Calculated properties

Q: What does DFT-PBEsol give for Co11Pd3 (P3m1) ((0001) plane strained biaxially by +1.2%)?
A: The volume per atom is 11.7 Å³ per atom.

Task: estimate the PET-MAD-S 1.6 (machine-learned potential) result for CsW2O6 (Fd-3m) ((001) plane strained biaxially by -1.5%).
Answer: volume per atom 15.0 Å³ per atom

Q: What does PET-OMat-S (machine-learned potential) give for ordered GeS0.4Se0.6 (R-3m)?
A: The volume per atom is 21.7 Å³ per atom.

Task: estimate the DFT-r2SCAN result for Ge2Si (Imm2).
Answer: volume per atom 21.8 Å³ per atom

Task: estimate the PET-OMat-S (machine-learned potential) result for Fe2SbTe (P-6m2).
Answer: volume per atom 18.2 Å³ per atom

Task: estimate the MACE-MPA-0 (machine-learned potential) result for LiNiO2 (C2/m) (+4.5% biaxial strain in the (100) plane).
Answer: volume per atom 9.2 Å³ per atom

Task: estimate the GFN1-xTB (tight binding) result for 2H-WSSe.
Answer: volume per atom 17.8 Å³ per atom

Q: What does DFT-PBE give for HfFe (P-6m2)?
A: The volume per atom is 16.7 Å³ per atom.

Q: What does PBEsol+D3(BJ) give for cubic perovskite cesium trichlorostannate?
A: The volume per atom is 32.6 Å³ per atom.
Experimentally, it has a volume of 33.35 Å³/atom (diffraction).

Task: estimate the DFT-PBEsol result for Cu2ZnZrS4 (I-42m) (-0.75% axial strain in the [001] direction).
Answer: volume per atom 19.3 Å³ per atom

Task: estimate the DFT-PBE result for HfNbCN (P3m1).
Answer: volume per atom 11.5 Å³ per atom

Q: What does DFT-PBEsol give for ferroelectric lithium metatantalate (R3c) ((0001) plane strained biaxially by -4.5%)?
A: The volume per atom is 9.9 Å³ per atom.
In the lab, unstrained LiTaO3 (R3c) shows a volume of 10.57 Å³/atom (293 K, diffraction).